When AsIn$_{4}$P$_{2}$Sb (P$\bar{4}$m2) is calculated with MGGAC, the electron band mass is 0.09 m_e.
We ran PET-OMat-S (machine-learned potential) on CuNiPb$_{2}$ (P$\bar{3}$m1) (remark: without LO-TO splitting) and found that its highest Γ-point phonon frequency is 209 cm⁻¹.
We ran r2SCAN on HfNb$_{4}$ (C2/m) (remark: without LO-TO splitting) and found that its highest Γ-point phonon frequency is 174 cm⁻¹.
When Ba$_{2}$MnO$_{6}$Te (Fm$\bar{3}$m) is calculated with HSE06 (remark: not the ground state), the V/N is 14 Å3/atom. Measurements on it find a volume of 13.84 Å³/atom (100 K, diffraction).
We ran optPBE-vdW on ferroelectric lithium niobate (-1.2% [0001] uniaxial strain) and found that its V/N is 11 Å3/atom. When unstrained LiNbO3 (R3c) is measured, the volume is 10.62 Å³/atom (293 K, diffraction).
We ran PBEsol on Sr2Rh (Fm-3m) (remark: without LO-TO splitting) and found that its highest Γ-point phonon frequency is 127 cm⁻¹.
When Hf$_{2}$PtSe$_{3}$Te$_{3}$ (Cm) (-1% [010] uniaxial strain) is calculated with rVV10 (remark: without LO-TO splitting), the highest Γ-point phonon frequency is 204 cm⁻¹.
When AlInScSn (Pmmm) is calculated with revTPSS, the theoretical band gap is 0.0 eV.
We ran PBEsol+SOC on As$_{3}$H$_{4}$PRa$_{4}$ (R3m) and found that its theoretical band gap is 0.7 eV.
When CsCl-type cobalt monosilicide (Pm$\bar{3}$m) is calculated with r2SCAN+SOC, the largest local spin magnetic moment μ$_{spin}$ is 0.940 μB and the maximum absolute m$_{orb}$ over all atomic sites is 0.017 μB.
When BiIn$_{2}$S$_{2}$Sb (Cm) (uniaxially strained by -3% along [010], zero transverse strain) is calculated with HSE06+D3(BJ), the theoretical band gap is 1.1 eV.
We ran r2SCAN on V2CPb (P63/mmc) and found that its formation enthalpy is -0.3 eV atom⁻¹.